Simulation summary

## ordered Ga₀.₅Al₀.₅ (Cm)
PBEsol results
formation energy per atom: 0.02 eV/atom

## VZrCa₂S₆ (P3̄m1)
SevenNet-l3i5 (machine-learned potential) results
formation energy per atom: -1.34 eV/atom

## LiAgAsCl (Pmmn)
PBE+D4 results
remark: doubtful: it includes the strain energy of another functional's geometry
formation energy per atom: -0.64 eV/atom

## ZrHfSr₂O₆ (Fm3̄m)
PBE results
formation energy per atom: -3.33 eV/atom

## MoW₃S₆Se₂ (Imm2)
PET-MAD-S 1.6+D3(BJ) (machine-learned potential) results
formation energy per atom: -0.93 eV/atom

## TlGa₃In₂Sb₆ (Pmm2)
r2SCAN results
remark: doubtful: it includes the strain energy of another functional's geometry
formation energy per atom: -0.16 eV/atom

## CaCu5-type Ni₅Th
r2SCAN results
remark: doubtful: it includes the strain energy of another functional's geometry
formation energy per atom: -0.36 eV/atom
measured: formation enthalpy -209 kJ/mol (give or take 0.02, by direct synthesis calorimetry)

## wurtzite Si₀.₅Ge₀.₅ (P6₃mc)
WC results
formation energy per atom: 0.03 eV/atom